Ag2ZnSiSSe3 in Cm (+2.4% biaxial strain in the (001) plane, other dimensions held) was studied in evGW0@r2SCAN, where its calculated smallest direct gap equals 1.782 eV. tetragonal Ni5CoFeMn in P4/mmm was studied in PBEsol+DMFT, where its largest lasting moment of a d shell in the paramagnet equals 3.378 μB and its largest instantaneous moment of a d shell equals 3.571 μB. Within HSE06, CdHg3Zn4Se8 in P3m1 is found to have a calculated band gap of 0.73 eV. orthorhombic perovskite bismuth indate in Pna21 (+0.8% uniaxial strain along [010]) was studied in r²SCAN, where its energy relative to the unstrained cell equals 0.301 meV/atom and its uniaxial stress, positive in tension equals 1.049 GPa. Within HSE06, Y3Cu4Ge4 in Immm (+3% uniaxial strain along [001]) is found to have a calculated band gap of 0.00 eV. cubic Cr5Nb3 in Im-3m was studied in PET-OMat-S (machine-learned potential), where its bulk modulus equals 196 GPa. Within r²SCAN, Na3AuS2 in R32 is found to have a formation energy of -0.85 eV per atom. orthorhombic GeIn2S2Te2 in Pmm2 (at 0.5 GPa) was studied in rev-vdW-DF2, where its density of states within about 0.4 eV of the Fermi level equals 0.306 states/eV per atom. AuAg2In2 in I4mm was studied in optB88-vdW (remark: doubtful: the k-mesh, or the interpolation on it, may be too coarse), where its density of states within about 0.2 eV of the Fermi level equals 0.260 states/eV per atom. Within SevenNet-0 (machine-learned potential), orthorhombic Pd5Co2Fe in Cmmm is found to have a bulk modulus of 159 GPa. orthorhombic ordered Mg0.25Hg0.25Zn0.5Te in Amm2 (+2% biaxial strain in the (010) plane) was studied in HSE06, where its calculated band gap equals 1.18 eV. orthorhombic Yb4SiSe3 in Cmmm was studied in r²SCAN (remark: doubtful: the average over energy may be far from the value at the Fermi level itself, and can even change the other way), where its density of states within about 0.4 eV of the Fermi level equals 6.288 states/eV per atom. Ga4Al3PAs6 in R3m was studied in r²SCAN, where its volume equals 22.5 Å³ per atom. rhombohedral Gd3CdO in R-3m was studied in PBEsol, where its volume equals 21.7 Å³ per atom. NiAg in Pmma was studied in optB88-vdW, where its density of states within about 0.2 eV of the Fermi level equals 1.299 states/eV per atom, its mean Fermi velocity equals 2.193 10⁵ m/s, its spin polarisation near the Fermi level equals -45.23 % and its largest spin moment on one atom equals 0.226 μB. Within r²SCAN, tetragonal Pd3Sc2Y in P4/mmm (-1.6% biaxial strain in the (001) plane) (remark: doubtful) is found to have an energy relative to the unstrained cell of 6.081 meV/atom. monoclinic SnIn7Pt4Rh2 in Pm (+1.6% uniaxial strain along [100], other dimensions held) was studied in PBEsol, where its density of states within about 0.4 eV of the Fermi level equals 0.516 states/eV per atom, its energy relative to the unstrained cell equals 1.962 meV/atom and its uniaxial stress, positive in tension equals 1.888 GPa. rhombohedral Nb2W3Ta2 in R-3m was studied in r²SCAN, where its formation energy equals -0.04 eV per atom. trigonal Pt4SnSSe9 in P3m1 was studied in PET-MAD-S 1.6 (machine-learned potential) (remark: doubtful: it includes the strain energy of another functional's geometry), where its formation energy equals -0.46 eV per atom. Within GFN1-xTB (tight binding), NbMoS4 in R3m (at 1.5 GPa) (remark: doubtful: it relaxed to a cell whose proportions differ from the given one's by over 8%) is found to have a density of states within about 0.2 eV of the Fermi level of 0.737 states/eV per atom. Within rev-vdW-DF2, hexagonal indium monosulfide in P63/mmc is found to have a mean electron effective mass of 0.13 electron masses. Experiment gives InS (orthorhombic, Pnnm) an electron mass of 0.4 m_e. Within r²SCAN, tetragonal ZrCs2Br5Cl in I4mm is found to have a formation energy of -2.10 eV per atom. B2 iron monoaluminide (-0.8% biaxial strain in the (111) plane) was studied in r2SCAN+SOC, where its density of states within about 0.2 eV of the Fermi level equals 1.033 states/eV per atom, its largest spin moment on one atom equals 0.865 μB and its largest orbital moment on one atom, in size equals 0.043 μB. When unstrained FeAl (Pm-3m) is measured, the ordered moment is 0 μB (for Fe). monoclinic barium zirconate in P21/m was studied in GLLB-SC, where its mean electron effective mass equals 0.60 electron masses. Within r²SCAN, NiRu3Co2 in Amm2 is found to have a density of 10.81 g/cm³, a mean distance to the nearest neighbour of 2.554 Å, a lattice constant a of 4.150 Å, a lattice constant b of 2.630 Å, a lattice constant c of 13.50 Å and a mean distance from the Ni site to its 12 nearest neighbours of 2.573 Å. Within PET-OMat-S (machine-learned potential), hexagonal VHfSi in P-62m is found to have a bulk modulus of 161 GPa. Within optB88-vdW, hexagonal TiMgTe2 in P63/mmc is found to have a volume of 24.6 Å³ per atom. USn in Pm-3m was studied in r²SCAN, where its density of states within about 0.2 eV of the Fermi level equals 1.578 states/eV per atom, its mean Fermi velocity equals 2.328 10⁵ m/s, its spin polarisation near the Fermi level equals 67.21 % and its largest spin moment on one atom equals 2.888 μB. Within SevenNet-0+D3(BJ) (machine-learned potential), orthorhombic PbRb2Sb2 in Ibam (remark: without LO-TO splitting) is found to have a highest zone-center phonon frequency of 121 cm⁻¹. Within HSE06, trigonal Ti3S4Te2 in P-3m1 (remark: doubtful: it includes the strain energy of another functional's geometry) is found to have a formation energy of -1.23 eV per atom. LaMnSb2 in P4/nmm was studied in PET-OMat-S (machine-learned potential), where its shear modulus (Hill average) equals 33.92 GPa, its Young's modulus (Hill average) equals 82.00 GPa, its Poisson's ratio (Hill average) equals 0.209, its longitudinal speed of sound in a polycrystal equals 3.640 km/s, its transverse speed of sound in a polycrystal equals 2.208 km/s and its elastic Debye temperature equals 244.9 K. Within PBEsol, LiRhSe2 in P-3m1 (at 4 GPa) is found to have a volume of 16.5 Å³ per atom.